First-principles data

formula, symmetry, functional, remark, largest atomic spin magnetic moment [μB], expt.
iron thiophosphate, "C2/m, no. 12", r2SCAN+rVV10, not the ground state, 3.386, "ordered moment = 4.52 μB (monoclinic layered, single crystal, for Fe, 2 K, single-crystal neutron diffraction)"
FeReVO6, P42nm, PBE+U, -, 3.710, -
O₅VW, "Pnma, no. 62", PBE+U, -, 0.900, -
elemental iron, "Fm-3m, no. 225", PBEsol, doubtful, 0.446, "Fe (γ, Fm-3m): ordered moment = 0.7 μB (for Fe, neutron diffraction)"